DFT results

Within DFT-PBEsol, ZrFe5 (F-43m) is found to have a V/N of 12.7 Å³/atom. Ti3C2N (I4/mmm) was studied in MS-PBEl, where its V/N equals 10.0 Å³/atom. Within DFT-r2SCAN, K2RbTeH (P4/mmm, #123) is found to have a V/N of 32.2 Å³/atom. TiMoSiGe3 (C2, #5) (-2.25% biaxial strain in the (010) plane) was studied in DFT-r2SCAN, where its V/N equals 14.7 Å³/atom. SnCuAuZr (F-43m, #216) was studied in DFT-HSE06, where its V/N equals 18.4 Å³/atom. zinc-blende AlAs (F-43m) was studied in GFN1-xTB (tight binding), where its V/N equals 21.7 Å³/atom. When AlAs (F-43m) is measured, the volume is 22.67 Å³/atom (diffraction). Within PBEsol+D3, Al4SnO8 (C2/m) is found to have a V/N of 10.6 Å³/atom. AlAuTe2 (I-42d, #122) was studied in DFT (LDA), where its V/N equals 28.7 Å³/atom. Within DFT-HSE06, LiRuF6 (R-3) is found to have a V/N of 13.8 Å³/atom. Within DFT-PBEsol, AlBN2 (R3m, #160) (at 6 GPa) is found to have a V/N of 8.0 Å³/atom. Within DFT (LDA), AlGaB2Sb4 (Amm2, #38) is found to have a V/N of 22.3 Å³/atom. Ag3Sb (Pmmn, #59) (+2.25% biaxial strain in the (010) plane) was studied in MS0, where its V/N equals 19.3 Å³/atom. As measured, unstrained Ag3Sb (Pmmn) has a volume of 19.03 Å³/atom (diffraction). Within DFT-HSE06, GaAl3N2As2 (Amm2, #38) is found to have a V/N of 15.8 Å³/atom. Within rev-vdW-DF2, Ti6CuPd (Pm-3) is found to have a V/N of 15.6 Å³/atom. Within rigid-ion Morse (force field), SnSiO4 (I-4) (at 7.5 GPa) is found to have a V/N of 12.8 Å³/atom. Within DFT (LDA), AgKF2 (R-3m, #166) is found to have a V/N of 18.2 Å³/atom.